DFT results

| formula | symmetry | case | observed | method | remark | result |
|---|---|---|---|---|---|---|
| hexagonal magnesium boron nitride | P6_3/mmc | -3% biaxial strain parallel to (0001), zero out-of-plane strain | - | HSE06 hybrid DFT | - | ⟨dNN⟩ 1.715 Å; shortest B–neighbor distance in the first coordination shell 1.330 Å; longest B–neighbour distance in the first coordination sphere 1.330 Å |
| tetragonal CuLaGe2Si | I4mm | - | - | r2SCAN meta-GGA | - | ρph(300 K) in the ab plane 14.23 micro-ohm cm; c-axis ρe-ph at 300 K 67.03 micro-ohm cm; EPC constant λ 0.536; mean free path of electrons at 300 K 7.940 nm |
| monoclinic Ga3AlO6 | Pc | - | - | r2SCAN meta-GGA | - | average nearest-neighbor distance around Ga (CN = 6) 2.008 Å; average nearest-neighbor distance around Al (CN = 6) 1.927 Å |
| ZrVGa | I4/mmm | on the lattice of ZrVSn | - | PET-OMat-S (machine-learned potential) | without LO-TO splitting | top zone-centre optical mode 204 cm^-1 |
| Ni2Cu2Al | I4/mmm | -2% biaxial strain in the (001) plane | - | r2SCAN meta-GGA | - | D(E) averaged from about 0.2 eV below to about 0.2 eV above EF 0.388 states/eV per atom; strain energy 1.724 meV atom⁻¹; average in-plane normal stress (+ tensile, − compressive) -0.649 GPa |
| cubic AuPtScMg | F-43m | - | - | HSE06 hybrid DFT | - | D(E) averaged from about 0.2 eV below to about 0.2 eV above EF 0.413 states/eV per atom; avg. Fermi velocity vF 9.732 10⁵ m/s; Hill shear modulus 39.84 GPa; isotropic Young's modulus in the Voigt–Reuss–Hill (VRH) scheme 107.2 GPa; C11 149.3 GPa; C12 99.56 GPa |
| trigonal Cu2Cd2Ca3As4 | P-3m1 | biaxially strained by -2.25% in the (11-20) plane | - | DFT (PBEsol) | - | lowest optical phonon frequency at Γ (imaginary shown as negative) 50.41 cm^-1 |
| monoclinic PNO2F6 | C2/m | at 2 GPa | - | HISS | - | computed direct gap Eg,dir 7.105 eV |
| triclinic In2RhCoO8 | P-1 | - | - | HSE06 hybrid DFT | - | D(E) averaged from about 0.4 eV below to about 0.4 eV above EF 0.146 states/eV per atom; spin polarization near the Fermi level -97.21 %; maximum site-projected spin moment 0.910 μB; energy of mixing ΔE_mix (reference states: RhInO4 and CoInO4, both in space group P21/c) -19.88 meV atom⁻¹ |
| monoclinic ZrCaGeO5 | C2/c | biaxially strained by -0.8% in the (001) plane | - | DD-RSH-CAM | - | computed VBM–CBM gap 7.51 eV |
| rhombohedral Ga4InSb5 | R3m | biaxially strained by -1.2% in the (0001) plane | - | r2SCAN meta-GGA | without LO-TO splitting | top zone-centre optical mode 225 cm^-1 |
| rock-salt titanium nitride | Fm-3m | - | volume 9.51 Å³/atom (diffraction) | r2SCAN meta-GGA | - | volume per atom 9.5 Å³ per atom |
| WMnFeAl | F-43m | - | - | DFT (PBEsol) | - | D(E) averaged from about 0.2 eV below to about 0.2 eV above EF 0.260 states/eV per atom; avg. Fermi velocity vF 2.208 10⁵ m/s; Hill shear modulus 150.6 GPa; isotropic Young's modulus in the Voigt–Reuss–Hill (VRH) scheme 379.8 GPa; C11 461.6 GPa; C12 166.3 GPa |
| rhombohedral strontium sulfide | R3m | - | SrS (NaCl structure, Fm-3m): smallest direct gap 4.83 eV (2 K, at X) | rSCAN | - | computed direct gap Eg,dir 3.436 eV |
| monoclinic CaSr3Ba2O6 | C2/m | - | - | r2SCAN meta-GGA | - | average nearest-neighbor distance around Ca (CN = 6) 2.495 Å; average nearest-neighbor distance around Ba (CN = 6) 2.683 Å |
| tetragonal Ga2In2Y | I4/mmm | - | - | HSE06 hybrid DFT | - | D(E) averaged from about 0.2 eV below to about 0.2 eV above EF 0.345 states/eV per atom |
| tetragonal IrCoLuGe2 | I-4m2 | +1.5% biaxial strain parallel to (001), zero out-of-plane strain | - | r2SCAN meta-GGA | - | ⟨dNN⟩ 2.549 Å; shortest Co–neighbor distance in the first coordination shell 2.405 Å; longest Co–neighbour distance in the first coordination sphere 2.405 Å |
| cubic InLaF6 | Fm-3m | biaxially strained by +2% in the (001) plane | - | r2SCAN+D4 | - | static dielectric constant 6.1 |
| tetragonal Al3P2As | P-4m2 | at 4 GPa | - | r2SCAN meta-GGA | - | volumetric change -4.171 % |
| cubic GaSr3O | Pm-3m | - | - | DFT (PBEsol) | - | K0 43 GPa |
| hexagonal Zn4LaBa | P6/mmm | - | - | DFT (PBEsol) | - | D(E) averaged from about 0.4 eV below to about 0.4 eV above EF 0.773 states/eV per atom |
| δ′-niobium nitride | - | -1.6% uniaxial strain parallel to [0001] | - | HSE12 | - | D(E) averaged from about 0.2 eV below to about 0.2 eV above EF 0.115 states/eV per atom; strain energy 5.755 meV atom⁻¹; σ (uniaxial, tension positive) -11.01 GPa |
| monoclinic ZnAuPd | Cm | -2.25% biaxial strain parallel to (001), zero out-of-plane strain | - | DFT-LDA | - | D(E) averaged from about 0.2 eV below to about 0.2 eV above EF 0.201 states/eV per atom; strain energy 20.82 meV atom⁻¹; average in-plane normal stress (+ tensile, − compressive) -10.93 GPa |
| cubic GaLi3 | Fm-3m | -3.6% biaxial strain parallel to (110), zero out-of-plane strain | - | HSE06 hybrid DFT | - | lowest optical phonon frequency at Γ (imaginary shown as negative) 218.4 cm^-1 |
| CdAl5 | P-1 | - | - | AM05 | doubtful: the cells may differ in a second way, such as a distortion that only some of them made, so their differences needn't come from the stated change | D(E) averaged from about 0.2 eV below to about 0.2 eV above EF 0.343 states/eV per atom |
| rhombohedral KBrF2 | R-3m | - | - | HSE06 hybrid DFT | - | computed VBM–CBM gap 4.36 eV |
| monoclinic Pd2ScMg2 | C2/m | - | - | HSE06 hybrid DFT | - | computed VBM–CBM gap 0.00 eV |
| MnFe2Ni3 | P4/mmm | - | - | r2SCAN meta-GGA | - | lowest optical phonon frequency at Γ (imaginary shown as negative) 131.6 cm^-1 |
| TiSi5C6 | P3m1 | - | - | PET-OMat-S (machine-learned potential) | - | Hill shear modulus 125.2 GPa; isotropic Young's modulus in the Voigt–Reuss–Hill (VRH) scheme 309.4 GPa; C11 417.1 GPa; C12 101.2 GPa; C13 68.10 GPa; C33 444.3 GPa |
| orthorhombic InScY2N4 | Pmm2 | - | - | AK13 | doubtful | directionally averaged hole effective mass (harmonic mean) 0.481 m0 |
| cubic Zn3MgTe4 | P-43m | biaxially strained by -3% in the (110) plane | - | MACE-MPA-0+D3(BJ) (machine-learned potential) | - | volume per atom 28.9 Å³ per atom |
| orthorhombic Al4P3As | Amm2 | - | - | DFT (PBEsol) | - | average electron effective mass 0.30 m0 |